Pb3SSe2 [Immm] | r2SCAN | volume 29 Å³/atom
GaTi2 [P63/mmc], -1% [11-20] uniaxial strain | PBE | volume 16 Å³/atom; vs experiment: unstrained GaTi2 (P63/mmc): volume = 16.15 Å³/atom (diffraction)
Pd3AuSn2 [P-3m1], -2% uniaxial strain along [1-100] | PBEsol | volume 17 Å³/atom
argutite (GeO2) | SevenNet-l3i5 (machine-learned potential) | volume 10 Å³/atom; vs experiment: volume = 9.21 Å³/atom (diffraction)
AlB2N3 [Cm], at 6 GPa | rev-vdW-DF2 | volume 9 Å³/atom
MoWTiTa [Pmmn], +3% [100] uniaxial strain | r2SCAN | volume 17 Å³/atom
Ge2N2O [Cmc21], -1.2% [001] uniaxial strain | PBE | volume 14 Å³/atom; vs experiment: unstrained Ge2N2O (Cmc21): volume = 13.68 Å³/atom (diffraction)
Ni5PdFeMn [Amm2], -1.2% [010] uniaxial strain | PBE | volume 12 Å³/atom
Pb4InTe5 [I4/mmm], -1% [100] uniaxial strain | MACE-MPA-0 (machine-learned potential) | volume 35 Å³/atom
MnNa6O4 [P63mc] | PBEsol | volume 14 Å³/atom
GaInO3 II, -1.5% [0001] uniaxial strain | PBEsol | volume 12 Å³/atom; vs experiment: unstrained GaInO3 (P63/mmc): volume = 11.42 Å³/atom (diffraction)
Mo2Ba3O7 [I4/mmm], -1% isotropic strain within the (110) plane | PET-OMAD-S (machine-learned potential) | volume 14 Å³/atom
Sn3S2Se [P-3m1] | LDA | volume 24 Å³/atom
B2 AlCo [Pm-3m], 6 GPa | PBE | volume 11 Å³/atom
ZnMg6O7 [R-3m], +1.2% isotropic strain within the (0001) plane | PET-MAD-S 1.6+D3(BJ) (machine-learned potential) | volume 9 Å³/atom
ZnTe [P6422], +1.5% isotropic strain within the (0001) plane | PBEsol | volume 26 Å³/atom; vs experiment: unstrained ZnTe (F-43m): volume = 28.22 Å³/atom (diffraction)